DFT results

* Fe₃Sn (space group Fm-3m): GGA-PBE D(E) averaged from about 0.2 eV below to about 0.2 eV above E_F 0.888 states/eV per atom, ⟨v_F⟩ 3.307 10⁵ m/s, spin polarization P close to the Fermi level -43.94 %, maximum site-projected spin moment 2.592 Bohr magnetons; vs lab value: Fe3Sn (P63/mmc): ordered moment = 2.2 μB (for Fe, saturation magnetisation)
* Sc2PCl (space group Fmmm), at 6 GPa: LDA (VWN) D(E) averaged from about 0.2 eV below to about 0.2 eV above E_F 0.640 states/eV per atom
* Rb₂BiPb₃ (space group R-3m), cell parameters taken from K₂BiPb₃: GGA-PBEsol (remark: doubtful) D(E) averaged from about 0.2 eV below to about 0.2 eV above E_F 0.499 states/eV per atom
* C15 YAl₂, (001) biaxial strain, ε = +1%: r2SCAN meta-GGA D(E) averaged from about 0.2 eV below to about 0.2 eV above E_F 0.529 states/eV per atom
* LiAg2Al (space group P4/mmm), +0.5% biaxial strain in the (001) plane: PBE+SOC D(E) averaged from about 0.2 eV below to about 0.2 eV above E_F 0.256 states/eV per atom, ⟨v_F⟩ 12.03 10⁵ m/s
* CdHgSTe (space group P4/mmm), external pressure of 3 GPa: RPBE D(E) averaged from about 0.2 eV below to about 0.2 eV above E_F 0.262 states/eV per atom, ⟨v_F⟩ 6.737 10⁵ m/s
* B2 RhAl (space group Pm-3m), external pressure of 12 GPa: GGA-PBEsol D(E) averaged from about 0.2 eV below to about 0.2 eV above E_F 0.242 states/eV per atom, ⟨v_F⟩ 6.097 10⁵ m/s
* Bi-V: WC D(E) averaged from about 0.2 eV below to about 0.2 eV above E_F 0.643 states/eV per atom, ⟨v_F⟩ 13.71 10⁵ m/s
* B1 LaP: GGA-PBE (remark: doubtful) D(E) averaged from about 0.2 eV below to about 0.2 eV above E_F 0.083 states/eV per atom
* TiAg₃ (space group Pm-3m): GGA-PBE D(E) averaged from about 0.2 eV below to about 0.2 eV above E_F 1.367 states/eV per atom, spin polarization P close to the Fermi level 58.26 %, maximum site-projected spin moment 1.454 Bohr magnetons, G_VRH 19.94 GPa, VRH Young's modulus 55.84 GPa, elastic tensor component C11 102.2 GPa
* ScAlTe₂H₂ (space group Pmm2): r2SCAN meta-GGA D(E) averaged from about 0.2 eV below to about 0.2 eV above E_F 0.195 states/eV per atom
* face-centered cubic Ta: GGA-PBEsol D(E) averaged from about 0.2 eV below to about 0.2 eV above E_F 1.208 states/eV per atom, ⟨v_F⟩ 5.712 10⁵ m/s, energy relative to the body-centred cubic (bcc) structure 265.7 meV/atom
* ZrTi₅ (space group P-6m2), external pressure of 5 GPa: WC D(E) averaged from about 0.2 eV below to about 0.2 eV above E_F 0.972 states/eV per atom
* HfTaCSi (space group R3m): WC D(E) averaged from about 0.2 eV below to about 0.2 eV above E_F 0.653 states/eV per atom, ⟨v_F⟩ 3.897 10⁵ m/s
* BaInBi (space group I41md): GGA-PBE D(E) averaged from about 0.2 eV below to about 0.2 eV above E_F 0.490 states/eV per atom
* In4N2PAs (space group Pm): PBEsol+D3(BJ) D(E) averaged from about 0.2 eV below to about 0.2 eV above E_F 0.159 states/eV per atom